Calculated properties

1. Rb3Fe2F9 (P63/mmc): PBE+U magnetic moment 0.71 μB per atom
2. PrSmO₃ (P3m1): HSE06 magnetic moment 1.40 μB per atom
3. CrVO₃ (R32): revTPSS magnetic moment 0.00 μB per atom
4. HfVSe₄, nanosheet: LDA magnetic moment 0.16 μB per atom
5. TlCoO2 (Pna21): PBE+U magnetic moment 0.00 μB per atom
6. KFeV2O7 (P2/c): r²SCAN magnetic moment 0.00 μB per atom
7. GdMnP (P6̄2m): PBE+U magnetic moment 1.38 μB per atom
8. NaCrSe₂ (R3̄m), +3% (0001) biaxial strain: mBJ magnetic moment 0.75 μB per atom; vs measured: unstrained NaCrSe2 (R-3m): saturation moment per atom = 0.75 μB (single crystal, in a saturating field, 2 K, SQUID magnetometry)
9. cubic Mo₄GaSe₈, +2.4% (110) biaxial strain: PBEsol magnetic moment 0.07 μB per atom
10. sodium ferrite (C2/m): HSE06 magnetic moment 0.00 μB per atom; vs measured: NaFeO2 (R-3m): saturation moment per atom = 1.25 μB (in a saturating field, pulsed-field magnetization to 25 T)
11. Mn₂Co₂N (P4/mmm), +1% (110) biaxial strain: WC magnetic moment 1.25 μB per atom
12. CoCrCl₆, nanosheet, uniaxial ε = +4% along the shortest lattice translation: LDA magnetic moment 0.38 μB per atom
13. FePtPd₃Ni₃ (P4̄m2): LDA (VWN) magnetic moment 0.79 μB per atom
14. H2InCrO4 (Pm): AM05 magnetic moment 0.38 μB per atom
15. ordered Co₂Si₀.₇₅Ge₀.₂₅ (Pm): r²SCAN magnetic moment 0.53 μB per atom
16. Ni₂NCl (C2), constrained to the Cu₂NCl lattice: PBEsol magnetic moment 0.14 μB per atom